Computed values

[r2SCAN+rVV10] β-SnS [Cmcm]: computed band gap = 0.30 eV [measured: SnS (alpha-SnS, orthorhombic Pnma): band gap = 1.05 eV]
[r²SCAN] Sr2BN5 [C2/m]: computed least direct gap = 2.90 eV